Computed values

compound	symmetry	system	theory	remark	result	experimental value
NbZrS3Te	P3m1	-	r²SCAN+D3(BJ)	-	K0 39 GPa	-
YSc₄InN₆	Pm	-	DFT-LDA	doubtful: it includes the strain energy of another functional's geometry	ΔHf -1.92 eV per atom	-
tin carbide (SnC)	P3m1	+2.4% biaxial strain in the (0001) plane	r2SCAN meta-GGA	-	lowest optical-branch frequency at the BZ center (negative for an imaginary mode) 38.09 cm-1	-
Lu₂B₂O₄SeS	Cm	-	r2SCAN meta-GGA	-	lowest optical-branch frequency at the BZ center (negative for an imaginary mode) 75.70 cm-1; mean electronic dielectric constant ε∞ 3.857; direction-averaged n(0) 1.964	-
Sc₃Se₂SF₃	R32	-	DFT (PBEsol)	-	calculated VBM–CBM gap 0.97 eV	-
3C-silver	-	+1.5% biaxial strain in the (111) plane	PET-MAD-S 1.6 (machine-learned potential)	-	volume per atom 17.8 Å³/atom	unstrained Ag (Fm-3m): volume 17.06 Å³/atom (diffraction)
MoRuIrO₆	P3m1	+1% biaxial strain in the (0001) plane	r2SCAN meta-GGA	-	lowest optical-branch frequency at the BZ center (negative for an imaginary mode) 148.1 cm-1	-
InAlMo₂O₈	P3̄m1	-0.5% biaxial strain in the (0001) plane	TPSS	-	strain energy Es 0.503 meV per atom; average in-plane stress (tensile positive) -0.800 GPa	-
Nb5Mo3	Cmmm	-	DFT (PBEsol)	-	volume per atom 16.6 Å³/atom	-
AgMg₂BO₄	I4̄2m	-	r2SCAN meta-GGA	-	crystal density 4.588 g/cm^3; mean nearest-neighbour distance 1.724 angstrom; a-axis lattice constant 4.747 angstrom; unit-cell edge length c 7.428 angstrom; average of the 4 shortest interatomic distances from the Mg site 1.996 angstrom	-
CoPt₃	Pm3̄m	-	r2SCAN meta-GGA	-	lowest optical-branch frequency at the BZ center (negative for an imaginary mode) 112.5 cm-1	-
TiNb₂CN₂	Amm2	-	optB88-vdW	-	DOS near EF (about ±0.2 eV) 0.694 states/eV per atom	-
Hg₂SiSeS₃	P1	-	PBEsol+D3(BJ)	-	electron band mass 0.19 m_e	-
Cu₂ZrCl₆	R3̄	-	r²SCAN+D3(BJ)	without LO-TO splitting	highest Γ-point phonon frequency 325 cm-1	-
VMoO5	P4/n	-	HSE06+D3(BJ)	-	volume per atom 13.0 Å³/atom	volume 13.30 Å³/atom (diffraction)
AlB₂PAs₂	Imm2	-	HSE06 hybrid DFT	-	calculated VBM–CBM gap 1.40 eV	-
Sc2Mg	Cmcm	-	HSE06 hybrid DFT	-	volume per atom 24.0 Å³/atom	-
Sr₃VBiO₈	R3m	-	r²SCAN+D3(BJ)-ATM	without LO-TO splitting	highest Γ-point phonon frequency 851 cm-1	-
Ti₃SnO₈	C222	-	HSE06+BSE	-	exciton binding energy (lowest direct state) 0.603 eV; refractive index at λ = 589 nm from the Bethe–Salpeter equation 2.385	-
Be₄CdZn₃S₈	P3m1	-	DFT (PBEsol)	-	direction-averaged n(0) 2.405; refractive index difference ne − no 0.094	-
Ni₄SnSiO₈	F4̄3m	-	rigid-ion Morse (force field)	-	polycrystalline transverse sound velocity 3.244 km/s; Debye temperature (elastic) 494.2 K	-
InGa2P3	P63mc	-	DFT (PBEsol)	doubtful	κph ∥ c at 300 K 29.72 W/mK	-
zinc titanium nitride (ZnTiN₂)	I4̄2d	-	SG4	-	ΔHf -0.85 eV per atom	-
VSn	P6/mmm	-	LAK	-	ΔHf 0.00 eV per atom	-
LiGaSeS	I2₁2₁2₁	-	r2SCAN meta-GGA	-	volume per atom 21.6 Å³/atom	-
ZnSc₂GeN₄	I4̄	-	DFT (PBEsol)	-	calculated minimum vertical band gap 2.901 eV	-
Nb2GaSb3	P-4m2	-	DFT (PBEsol)	-	lowest optical-branch frequency at the BZ center (negative for an imaginary mode) 91.77 cm-1	-
PdNi₂Al	P4/mmm	-	DFT-LDA	-	calculated VBM–CBM gap 0.00 eV	-
NbW₅Ta₂	I4/mmm	-	HSE06 hybrid DFT	-	DOS near EF (about ±0.2 eV) 0.475 states/eV per atom	-
MoNbCu₃Al₃	P4mm	-	PET-OMAD-S (machine-learned potential)	without LO-TO splitting	highest Γ-point phonon frequency 364 cm-1	-
TiV₂RuN₄	P3̄m1	-	r²SCAN+SOC	-	volume per atom 9.1 Å³/atom	-
MgTe	Fm-3m	+4.5% biaxial strain in the (111) plane, other dimensions held	DFT (PBEsol)	doubtful: the gap is so narrow that the bands may be crossed or inverted	calculated VBM–CBM gap 0.13 eV	unstrained MgTe (phase not stated): band gap 3.49 eV